Computed values

trigonal Pt$_2$Al$_3$ (space group P$\bar{3}$m1, trigonal), under uniaxial strain of +1% in the [11$\bar{2}$0] direction by DFT-HSE06 -> theoretical electronic band gap 0.00 eV
tetragonal Cs$_2$N$_3$I (space group P4/mbm, tetragonal) by PBEsol+D3(BJ) -> formation energy from the elements -1.03 eV/atom
monoclinic Sr2MnWO6 (space group P21/c, monoclinic) by DFT-r2SCAN (remark: not the ground state) -> arithmetic mean of the Voigt and Reuss shear moduli 62.95 GPa, Young's modulus (Voigt–Reuss–Hill average) 164.4 GPa, maximum spin magnetic moment on a single atom 4.308 μ_B, Poisson's ratio (Hill) 0.305, speed of sound (longitudinal, polycrystalline) 5.844 km s⁻¹, transverse elastic wave velocity in the polycrystal 3.093 km s⁻¹ [experimental value: ordered moment 4.54 μB (for Mn, 2.4 K, neutron powder diffraction)]
stannite CZGSe, (110) biaxial strain, ε$_∥$ = +2.25%, ε$_⊥$ = 0 by PET-OMat-S (machine-learned potential) -> energy relative to the unstrained structure 9.587 meV atom⁻¹, mean in-plane stress σ$_∥$ (positive = tensile) 2.859 GPa
RuO2 (space group C2/m) by DFT-HSE06 -> theoretical electronic band gap 0.00 eV [experimental value: RuO2 (rutile, P42/mnm): band gap 0 eV (metallic, no gap)]
rhombohedral Ti$_2$ZnN (space group R$\bar{3}$m, rhombohedral) by PET-MAD-S 1.6 (machine-learned potential) -> arithmetic mean of the Voigt and Reuss shear moduli 91.10 GPa, Young's modulus (Voigt–Reuss–Hill average) 225.1 GPa, C$_{11}$ 297.2 GPa, C$_{12}$ 64.05 GPa, C$_{13}$ 77.04 GPa, C$_{33}$ 249.0 GPa
tetragonal Ru$_4$IrRhSi$_2$ (space group P$\bar{4}$m2, tetragonal), cell parameters taken from Fe$_4$IrRhSi$_2$ by DFT-PBEsol -> net magnetization 0.35 Bohr magnetons per atom
1T-Gd2CCl2 (space group P-3m1) by r²SCAN+D3(BJ) -> atomic volume 22.3 A^3/atom [experimental value: volume 23.20 Å³/atom (diffraction)]
tetragonal VRuCoCd (space group P4mm, tetragonal) by DFT-r2SCAN -> near-Fermi-level density of states (DOS, window half-width ≈ 0.2 eV) 0.492 states/eV per atom, arithmetic mean of the Voigt and Reuss shear moduli 75.90 GPa, Young's modulus (Voigt–Reuss–Hill average) 199.8 GPa, C$_{11}$ 306.1 GPa, C$_{12}$ 145.8 GPa, C$_{13}$ 141.5 GPa
CuCd2GaS4 (space group I-42m) by DFT-HSE06 -> theoretical direct band gap 1.929 eV, m$_h$* (harmonic average over directions) 0.775 m0
Rh3Co (space group Pm-3m) by DFT-r2SCAN -> near-Fermi-level density of states (DOS, window half-width ≈ 0.2 eV) 0.995 states/eV per atom, mean Fermi speed 4.056 10⁵ m/s, electron spin polarization in an energy window around E$_F$ -33.96 %, maximum spin magnetic moment on a single atom 2.265 μ_B
orthorhombic MoZn$_2$ (space group Cmcm, orthorhombic) by DFT-PBEsol -> formation energy from the elements 0.14 eV/atom
tetragonal Mg$_2$SnSiAs$_4$ (space group I$\bar{4}$, tetragonal), +2% (100) biaxial strain by DFT-HSE06 -> theoretical electronic band gap 1.72 eV
cubic AuSnSb (space group F$\bar{4}$3m, cubic) by optB88-vdW -> minimum optical phonon frequency ω$_{min}$ at the Γ point (imaginary modes negative) 79.56 cm^-1
W3VS6Se2 (space group P3m1), at 2 GPa by HSE03 -> net magnetization 0.08 Bohr magnetons per atom
rhombohedral BAl$_6$P$_6$Sb (space group R3m, rhombohedral) by DFT-PBEsol -> formation energy from the elements -0.31 eV/atom
tetragonal vanadium arsenide (VAs) (space group I4$_1$md, tetragonal) by DFT-PBEsol (remark: doubtful: two programs disagree under PBEsol) -> imaginary refractive index (589 nm) 2.622
cubic VIn$_4$ (space group Im$\bar{3}$m, cubic) by MACE-MPA-0 (machine-learned potential) -> atomic volume 25.0 A^3/atom
orthorhombic Na$_2$PtS$_2$ (space group Immm, orthorhombic), +1.6% strain along the [010] axis, no transverse cell relaxation by DFT-r2SCAN (remark: doubtful) -> CBM effective mass 0.43 m0
orthorhombic Li$_2$HgSiSe$_4$ (space group Ama2, orthorhombic) by rev-vdW-DF2 (remark: doubtful: it includes the strain energy of another functional's geometry) -> formation energy from the elements -0.71 eV/atom
orthorhombic VRe (space group Imma, orthorhombic) by revTPSS -> near-Fermi-level density of states (DOS, window half-width ≈ 0.2 eV) 0.527 states/eV per atom, mean Fermi speed 5.738 10⁵ m/s
rhombohedral Ca$_4$Ag$_3$Ge (space group R$\bar{3}$m, rhombohedral) by vdW-DF (remark: doubtful: it includes the strain energy of another functional's geometry) -> formation energy from the elements -0.49 eV/atom
tetragonal RhCo$_3$Ni$_2$Ga$_6$ (space group I4/mmm, tetragonal), (110) biaxial strain, ε$_∥$ = +3%, ε$_⊥$ = 0 by DFT-PBEsol -> near-Fermi-level density of states (DOS, window half-width ≈ 0.4 eV) 0.604 states/eV per atom, electron spin polarization in an energy window around E$_F$ -6.49 %, maximum spin magnetic moment on a single atom 0.595 μ_B, energy relative to the unstrained structure 24.89 meV atom⁻¹, mean in-plane stress σ$_∥$ (positive = tensile) 10.20 GPa
monoclinic Hf$_2$ZrS$_3$Se$_3$ (space group Cm, monoclinic) by HSE06+D3(BJ) -> theoretical electronic band gap 1.28 eV